Calculated properties

Calculations on InO in I4/mmm with r2SCAN meta-GGA yield a phonon frequency ω of the mode with the highest Raman intensity of 241 1/cm, a percent area of the most intense Raman band of 93, a Raman scattering efficiency of the most intense mode of 1700 ×10⁻⁹ per cm per sr, a differential Raman cross section per unit volume summed over all lines of 1800 ×10⁻⁹ per cm per sr and an average electronic dielectric constant of 5.25.
Calculations on electrons as charge carriers in orthorhombic BiAlO₃ in Pmc2₁ with r2SCAN + SOC yield a peak τ-scaled power factor σS²/τ at room temperature of 4.9 ×10¹⁰ W/(m K² s), a peak τ-scaled power factor σS²/τ at 600 K of 14 ×10¹⁰ W/(m K² s) and a peak τ-scaled power factor σS²/τ at 900 K of 24 ×10¹⁰ W/(m K² s).
With r2SCAN+U and HSE06, we obtain for tetragonal AlVAsO₆ in P4₂nm an optical permittivity ε_opt of 4.82, a lattice contribution to the permittivity ε_latt of 16.0, an index of refraction (n) of 2.20, a birefringence δ of 0.146, a reflectivity below the band gap of 0.140 and an α_el of 11.1 Å³ per formula unit.
With r2SCAN + SOC, we obtain for mobile holes (h⁺) in monoclinic disilver oxalate in P2₁/c an absolute Seebeck coefficient S(T = 600 K) at doping level N = 1e+18 cm⁻³ of 832 uV/K, an absolute Seebeck coefficient S(T = 600 K) at doping level N = 1e+19 cm⁻³ of 633 uV/K, an absolute Seebeck coefficient S(T = 600 K) at doping level N = 1e+20 cm⁻³ of 435 uV/K and an absolute Seebeck coefficient S(T = 600 K) at doping level N = 1e+21 cm⁻³ of 235 uV/K.
Calculations on Ba4O3 in P-43m (at 300 K) with r2SCAN+rVV10 yield a phonon frequency below which 50% of the heat is carried for a grain size of 100 nm of 48 1/cm and a phonon frequency below which 90% of the heat is carried for a grain size of 100 nm of 90 1/cm.
With r2SCAN meta-GGA, we obtain for 15R-ZnS in R3m a one-dimensional rms displacement of Zn atoms at 298 K of 0.102 Å and a one-dimensional rms displacement of S atoms at 298 K of 0.089 Å.
Calculations on trigonal LaSnSbO₆ in P312 with r2SCAN meta-GGA yield an isotropic average of the static dielectric tensor of 13.4, an average polar optical phonon (POP) energy of 57 meV and a mean phonon frequency of 45 meV.
With r2SCAN meta-GGA, we obtain for monoclinic LiSrB₃S₆ in Cc (remark: signs depend on the cell's orientation) a piezoelectric stress constant (e31) of -0.10 C m⁻², a piezoelectric stress constant (e32) of -0.02 C m⁻², a piezoelectric stress constant (e33) of -0.04 C m⁻² and a piezoelectric stress constant (e35) of 0.00 C m⁻².
Calculations on monoclinic bismuth chromite (T/K = 300) with r2SCAN+U yield a phonon frequency below which 50% of the heat is carried for a grain size of 100 nm of 65 1/cm and a phonon frequency below which 90% of the heat is carried for a grain size of 100 nm of 284 1/cm.
Calculations on orthorhombic BaYCuTe₂S in Cmcm with r2SCAN+rVV10 and r2SCAN yield an electron Fröhlich coupling constant of 0.965, an e⁻ polaron binding energy of 23 meV, an electron effective mass including polaronic renormalisation of 0.51 m0, a dimensionless Fröhlich hole–phonon coupling constant of 1.05, a hole polaron stabilization energy of 25 meV and a m_pol (holes) of 0.55 m0.
Calculations on orthorhombic lanthanum iron oxide in Pnma with r2SCAN+U (remark: without LO-TO splitting) yield a highest-frequency Γ mode without LO–TO splitting of 666 1/cm. Experimentally, it has a highest zone-centre phonon of 642 cm⁻¹ (at 80 K, by Raman scattering, on a powder).
With r2SCAN meta-GGA, we obtain for rhombohedral MgSc₂SnO₆ in R3 (T/K = 600) a median heat-carrier MFP of 35 nm, a thermal-conductivity-weighted median phonon group velocity of 4.0 km s⁻¹ and a τ_median of heat-conducting phonons of 6.4 ps.
Calculations on monoclinic sodium aluminum double tungstate in C2/c with r2SCAN meta-GGA yield a vibrational contribution to the free energy at 50 K of 74 meV atom⁻¹, a vibrational contribution to the free energy at 100 K of 72 meV atom⁻¹, a vibrational contribution to the free energy at 200 K of 61 meV atom⁻¹, a vibrational contribution to the free energy at 298 K of 43 meV atom⁻¹, a vibrational contribution to the free energy at 600 K of -47 meV atom⁻¹ and a vibrational contribution to the free energy at 1000 K of -220 meV atom⁻¹.
With r2SCAN meta-GGA, we obtain for monoclinic SrSc₂Si₃O₁₀ in P2₁/m (T/K = 300) a κ_lat (a axis) of 5.9 W/(m·K), a κ_lat (b axis) of 4.4 W/(m·K) and a c-axis lattice thermal conductivity of 5.7 W/(m·K).
Calculations on cubic Mg₃HgTe₄ in P-43m with r2SCAN+rVV10 and r2SCAN yield a maximum longitudinal piezoelectric coefficient e_33* of 0.16 C m⁻², a largest longitudinal piezoelectric charge coefficient of 4.2 pC/N, a largest shear component of the piezoelectric strain tensor of 7.2 pC/N, a magnitude of the hydrostatic piezoelectric strain constant of 0.0 pC/N, a largest longitudinal open-circuit electric field per unit uniaxial stress of 46.7 mV m/N and a maximum thickness-mode electromechanical coupling coefficient k_t² of 0.4 %.
Calculations on trigonal LiYbAlF₆ in P-31c with r2SCAN + SOC (remark: The undoped crystal's own electrons and holes change the coefficient by 10 μV/K or more up to 10²¹ per cm³ at 300 K, up to 10²¹ at 600 K and up to 10²¹ at 900 K, and the second set's often at heavier doping and lower temperature too. Those values, of which some even have their sign reversed, hang on the overlap, and on giving electrons and holes the same relaxation time. r2SCAN can close a real gap. HSE06 gives these bands a gap of 2.28 eV; The holes are so heavy that they may hop rather than move in bands, which the calculation assumes) yield an intrinsic carrier density at room temperature of 3.9e+20 per cm³, an intrinsic carrier density at 600 K of 6.1e+20 per cm³ and an intrinsic carrier density at 900 K of 8.5e+20 per cm³.
With r2SCAN meta-GGA, we obtain for triclinic Rb₂Zn(H₂P₂O₇)₂·2H₂O in P-1 a first-neighbor distance r(H–O) of 0.98 Å, a first-neighbor distance r(P–O) of 1.50 Å, a first-neighbor distance r(Zn–O) of 2.06 Å and a first-neighbor distance r(Rb–O) of 2.89 Å.
With r2SCAN meta-GGA, we obtain for tetragonal gallium antimonate in I4₁md (T/K = 300) a median heat-carrier MFP of 67 nm, a thermal-conductivity-weighted median phonon group velocity of 3.9 km s⁻¹ and a τ_median of heat-conducting phonons of 16 ps.
Calculations on YAuSe2 in Pmn21 with r2SCAN+rVV10 and r2SCAN yield a mean longitudinal optical phonon energy of 19 meV.
With r2SCAN meta-GGA, we obtain for wurtzite CdO in P63mc a phonon band center of 253 1/cm, a Debye temperature from the first moment of the phonon density of states of 486 K, a widest gap in the phonon density of states of 119 1/cm, a ZPE of 47.1 meV atom⁻¹ and a constant-volume specific heat (Cv, 298 K) of 0.332 kJ/(kg K). Measurements on CdO (NaCl type, Fm-3m) find a Debye temperature of 255 K (298 K, diffraction, X-ray Debye-Waller factors).
Calculations on monoclinic SbBO₃ in Cc with r2SCAN+rVV10 and r2SCAN yield a largest squared electromechanical coupling factor for thickness-shear vibration of 26.3 %, a max. e31,f (clamped film) of 0.70 C m⁻² and a maximum energy harvesting figure of merit of 5.0 GPa.
With r2SCAN meta-GGA, we obtain for orthorhombic iron diboride in Pnma (T/K = 300) a phonon frequency below which 50% of the heat is carried for a grain size of 100 nm of 221 1/cm and a phonon frequency below which 90% of the heat is carried for a grain size of 100 nm of 342 1/cm.
With r2SCAN meta-GGA, we obtain for M-fergusonite dysprosium orthotantalate an average vibrational frequency of the dysprosium atoms of 140 1/cm, an average vibrational frequency of the tantalum atoms of 186 1/cm and an average vibrational frequency of the oxygen atoms of 462 1/cm.
Calculations on tetragonal Nb₄O₅ in P4₂/nmc with r2SCAN meta-GGA yield a one-dimensional rms displacement of Nb atoms at 0 K of 0.030 Å and a one-dimensional rms displacement of O atoms at 0 K of 0.051 Å.